Calculated properties

B2 VMn(110) surface, 4.0 Å thick film / PET-MAD-S 1.6 (machine-learned potential) / surface energy 3.49 J m⁻²
HfRe2S3Se3, 2D sheet / MACE-MPA-0 (machine-learned potential) / formation energy per atom -0.59 eV atom⁻¹
Sr2ZrSnO6 (I4/m), neutral Sr vacancy, 30-atom cell / PBE / calculated largest energy gap near the Fermi level 3.930 eV / calculated ε(lowest unoccupied) − ε(highest occupied) 0.000 eV
fcc gold(111) surface, 21.6 Å thick film / LDA / calculated VBM–CBM gap 0.00 eV; vs experimental value: bulk Au (Fm-3m): band gap 0 eV (a metal, no gap)
Sc3Al2N5(110) surface (I4/mmm), 6.5 Å thick film / PBEsol / electron affinity (EA) 2.72 eV
Ga2Al2NP3 (Pm), S replacing P (SP) (site 1 of 3), 16.7% S doping / RPBE / calculated ε(lowest unoccupied) − ε(highest occupied) 0.000 eV
Al4P2AsSb (Pmm2) / HSE03 / calculated VBM–CBM gap 1.02 eV
Cd5ZnS5Se (P2), As replacing S (AsS) (site 2 of 3), substitution level 1/10 / PBEsol (remark: doubtful) / net spin magnetic moment per cell 0.333 μ_B / maximum local spin moment 0.074 μ_B